compound  symmetry  theory  result  measured
LaZn3Ti4O12  Im-3  r2SCAN+U  density 5.63 g/cm³  -
CuPdOSe  P4/nmm  r2SCAN meta-GGA  interband ε2 (3 eV) 9.3; interband ε2 (5 eV) 4.2  -
KSbBrF3  No. 2  r2SCAN meta-GGA  electrons per atom (filled shells, K 3p) 6.0; band centre from the valence band top (filled shells, K 3p) -11.64 eV; electrons per atom (filled shells, Sb 5s) 1.7; band centre from the valence band top (filled shells, Sb 5s) -6.16 eV; electrons per atom (filled shells, Sb 5p) 1.3; band centre from the valence band top (filled shells, Sb 5p) -4.09 eV  -
Sc2Ni3Rh3  No. 47  r2SCAN meta-GGA  log moment slope with log volume 1.99; hydrostatic bulk modulus 174 GPa  -
Sr2P7I  P213  r2SCAN+rVV10  mean Bader basin volume (Sr) 19.4 Å³; mean Bader basin volume (P) 23.4 Å³; mean Bader basin volume (I) 43.5 Å³  -
C6H18I4N2Pb  No. 14  r2SCAN + spin-orbit coupling  valence spin splitting 0.00 meV; valence spin splitting coefficient α 0.00 eV Å; conduction spin splitting 0.00 meV; conduction spin splitting coefficient α 0.00 eV Å  -
Ca6Ag2P  No. 14  r2SCAN meta-GGA  nearest neighbours (Ca–P) 2.78 Å; nearest neighbours (Ca–Ag) 3.10 Å  -
rock salt vanadium carbide  No. 225  r2SCAN meta-GGA  elastic constant (C11) 669 GPa; elastic constant (C12) 150 GPa; elastic constant (C44) 210 GPa  -
tetragonal cesium perrhenate  No. 141  r2SCAN meta-GGA  energy of formation -2.05 eV per atom  CsReO4 (Pnma): formation enthalpy = -1076 kJ/mol, or -1.859 eV/atom (298 K)
Pt2CdZn  No. 123  r2SCAN meta-GGA  volume 15.6 Å³ per atom  volume = 15.22 Å³/atom (diffraction)
Rh6Ga5Ge  No. 65  r2SCAN meta-GGA  electrons per atom (filled shells, Rh 4d) 8.4; band centre from the Fermi level (filled shells, Rh 4d) -3.12 eV; electrons per atom (filled shells, Ga 4s) 1.0; band centre from the Fermi level (filled shells, Ga 4s) -8.09 eV; electrons per atom (filled shells, Ga 4p) 2.0; band centre from the Fermi level (filled shells, Ga 4p) -4.86 eV  -
Bi3TeCl7  No. 156  r2SCAN+rVV10  electron density of states mass 0.71 m_e; effective density of conduction states at 300 K 1.5e+19 per cm³; distance to the next conduction band 0.39 eV; hole mass 3.9 m_e; hole density of states mass 5.4 m_e; effective density of valence states at 300 K 3.2e+20 per cm³  -
Rb2CoCrS4  No. 70  r2SCAN+rVV10  nearest neighbours (Cr–S) 2.17 Å; nearest neighbours (Co–S) 2.23 Å; nearest neighbours (Rb–S) 3.37 Å  -
ZrAuZnSn  No. 47  r2SCAN meta-GGA  bulk modulus 117 GPa  -
FrCoCl3  P63/mmc  r2SCAN+U+rVV10  electron density of states mass 16 m_e; effective density of conduction states at 300 K 1.6e+21 per cm³; distance to the next conduction band of its spin 0.71 eV; hole mass 3.3 m_e; hole density of states mass 6.3 m_e; effective density of valence states at 300 K 3.9e+20 per cm³  -
BaPt2Sn2  No. 11  r2SCAN meta-GGA  permittivity at 633 nm (ε1) -9.8; permittivity at 633 nm (ε2) 16  -